Calculated properties

ilmenite NaBiO3 in R-3 by MACE-MPA-0 (machine-learned potential) -> volume 15.0 Å³/atom; vs observed: volume 14.31 Å³/atom (diffraction)
cubic NbHfLaKO<sub>6</sub> in No. 216, P = 2.5 GPa by PET-OMat-S (machine-learned potential) -> volume 13.6 Å³/atom
tetragonal PdFe<sub>2</sub>Ru in No. 123, P = 2 GPa by DFT-PBEsol (remark: doubtful) -> volume 12.8 Å³/atom
zinc selenide, +2% [111] uniaxial strain by MACE-MPA-0 (machine-learned potential) -> volume 24.0 Å³/atom; vs observed: unstrained ZnSe (F-43m): volume 22.55 Å³/atom (diffraction)
tetragonal Co<sub>3</sub>Mn in No. 123, (001) biaxial strain, ε = -2% by DFT-PBEsol -> volume 10.9 Å³/atom
tetragonal Ti<sub>2</sub>MoHfO<sub>8</sub> in No. 89 by MACE-MPA-0 (machine-learned potential) -> volume 10.6 Å³/atom
WMoSe6 in Amm2 by PET-MAD-S 1.6 (machine-learned potential) (remark: doubtful: it relaxed to a cell whose proportions differ from the given one's by over 8%) -> volume 29.3 Å³/atom
Hf4ZrCN4 in R3m, -1.2% uniaxial strain along [1-100] by DFT-PBE -> volume 11.9 Å³/atom
orthorhombic NbOS in No. 31 by MACE-MPA-0 (machine-learned potential) -> volume 15.7 Å³/atom
TiPdGe in P4/nmm by PET-OMat-S (machine-learned potential) -> volume 16.1 Å³/atom; vs observed: TiPdGe (P-62m): volume 15.52 Å³/atom (293 K, diffraction)
GaAl in R-3m by DFT-PBEsol -> volume 16.7 Å³/atom
rhombohedral Ge<sub>3</sub>Si<sub>11</sub> in No. 160, -0.5% [0001] uniaxial strain by revTPSS -> volume 20.6 Å³/atom